CuC2S2O6F6 (P-1): theory against experiment

Volume
- calculated, r²SCAN+U+rVV10: 12.23 Å³/atom
- calculated, r²SCAN+D4: 12.49 Å³/atom
- calculated, rev-vdW-DF2: 12.59 Å³/atom
- calculated, SevenNet-0+D3(BJ) (machine-learned potential): 12.72 Å³/atom
- calculated, r²SCAN+D3(BJ): 12.25 Å³/atom
- calculated, r²SCAN+rVV10: 12.22 Å³/atom
- calculated, MACE-MPA-0+D3(BJ) (machine-learned potential): 13.62 Å³/atom
- calculated, rVV10: 12.79 Å³/atom
- experiment: 13.02 Å³/atom (diffraction)